Q: What does PBEsol+SOC give for Pt₅AgSi (platinum silver silicide) (space group P4/mmm)?
A: The electron-phonon coupling strength is 0.28, the Σλ_ν/λ for the three lowest phonon branches (ν = 1–3) is 29 %, the superconducting transition temperature is 0.00 K, the anisotropic superconducting transition temperature is 0.00 K, the γ (with electron-phonon mass enhancement) is 13 mJ/(K² mol of formula units) and the density of states at the Fermi level for both spins is 0.60 per eV per atom.

Task: estimate the PBEsol+SOC result for the Sr-Y-Sn compound SrYSn₆ (space group P4/mmm).
Answer: electron-phonon coupling strength 0.71, Σλ_ν/λ for the three lowest phonon branches (ν = 1–3) 22 %, superconducting transition temperature 2.6 K, anisotropic superconducting transition temperature 2.6 K, T_c^McMillan 2.8 K and Allen-Dynes superconducting critical temperature 2.9 K

Q: What does PBEsol+SOC give for Zr₅Sb₃As (space group P6₃/mcm)?
A: The electron-phonon coupling strength is 0.56, the Σλ_ν/λ for the three lowest phonon branches (ν = 1–3) is 10 %, the superconducting transition temperature is 2.0 K, the anisotropic superconducting transition temperature is 2.2 K, the T_c^McMillan is 2.3 K and the Allen-Dynes superconducting critical temperature is 2.3 K.

Task: estimate the PBEsol+SOC result for WCoP₂ (tungsten cobalt phosphide) (space group P6₃/mmc).
Answer: electron-phonon coupling strength 0.45, Σλ_ν/λ for the three lowest phonon branches (ν = 1–3) 37 %, superconducting transition temperature 0.84 K, anisotropic superconducting transition temperature 1.0 K, T_c^McMillan 0.99 K and Allen-Dynes superconducting critical temperature 1.0 K

Q: What does PBEsol+SOC give for BaPtSi3 (space group I4mm)?
A: The electron-phonon coupling strength is 0.46, the Σλ_ν/λ for the three lowest phonon branches (ν = 1–3) is 20 %, the superconducting transition temperature is 0.96 K, the anisotropic superconducting transition temperature is 1.1 K, the T_c^McMillan is 1.1 K and the Allen-Dynes superconducting critical temperature is 1.2 K.
When BaPtSi3 (I4mm) is measured, the electron–phonon coupling constant is 0.5 (BaNiSn3 type) and the superconducting temperature is 2.25 K (on a polycrystal).

Q: What does r²SCAN give for RuPdP (space group F-43m)?
A: The electron-phonon coupling strength is 0.20, the Σλ_ν/λ for the three lowest phonon branches (ν = 1–3) is 54 %, the superconducting transition temperature is 0.00 K, the anisotropic superconducting transition temperature is 0.00 K, the γ (with electron-phonon mass enhancement) is 3.1 mJ/(K² mol of formula units) and the density of states at the Fermi level for both spins is 0.37 per eV per atom.

Q: What does r²SCAN give for Mo₄Ni₂C (molybdenum nickel carbide) (space group Fd3̄m)?
A: The electron-phonon coupling strength is 0.60, the Σλ_ν/λ for the three lowest phonon branches (ν = 1–3) is 4 %, the superconducting transition temperature is 3.6 K, the anisotropic superconducting transition temperature is 3.8 K, the T_c^McMillan is 3.9 K and the Allen-Dynes superconducting critical temperature is 4.1 K.

Task: estimate the PBEsol+SOC result for the La-Sn compound LaSn (space group Cmcm).
Answer: electron-phonon coupling strength 0.30, Σλ_ν/λ for the three lowest phonon branches (ν = 1–3) 39 %, superconducting transition temperature 0.00 K, anisotropic superconducting transition temperature 0.00 K, γ (with electron-phonon mass enhancement) 4.8 mJ/(K² mol of formula units) and density of states at the Fermi level for both spins 0.78 per eV per atom